First-principles data

SnEuN₂ in No. 156 by HSE06 → largest single-site spin moment (m_max) 6.348 μB
NiPO₃, nanosheet by WC (remark: not the ground state) → largest single-site spin moment (m_max) 1.540 μB
AlGa₂GdO₆ in No. 8, cell parameters taken from InGa₂AlO₆ by PBE → largest single-site spin moment (m_max) 6.760 μB
InCr₂LiF₈ in No. 97, +1.2% biaxial strain parallel to (001) by LDA+U → largest single-site spin moment (m_max) 3.776 μB
GaGdSb₂ in No. 191 by PBE+U → largest single-site spin moment (m_max) 6.920 μB
VMgPBr in No. 123 by revPBE → largest single-site spin moment (m_max) 2.569 μB
CoIn2TiO6 in P-6m2 by LDA (remark: doubtful) → largest single-site spin moment (m_max) 0.796 μB
NiPSe₃ in No. 148 by HSE06 (remark: not the ground state) → largest single-site spin moment (m_max) 1.395 μB
FeRe₁₃B₆ in No. 156 by PBE → largest single-site spin moment (m_max) 1.210 μB
monoclinic Gd₂O₃, -3.6% biaxial strain in (001), no Poisson relaxation by PBEsol → largest single-site spin moment (m_max) 6.776 μB, E_strained − E_unstrained 44.46 meV/atom, average in-plane normal stress (+ tensile, − compressive) -14.55 GPa
NiO in R-3m, +1.2% uniaxial strain along [0001] by PBEsol → largest single-site spin moment (m_max) 1.264 μB, E_strained − E_unstrained 0.531 meV/atom, uniaxial stress (tension positive) 1.798 GPa; vs experiment: unstrained NiO (NaCl type, rhombohedrally distorted, R-3m): ordered moment 1.8 μB (for Ni)
ramsdellite MnO2 in Pnma, +3% biaxial strain in the (001) plane, other dimensions held by PBE+U → largest single-site spin moment (m_max) 2.983 μB; vs experiment: unstrained MnO2 (P42/mnm): ordered moment 2.34 μB (for Mn)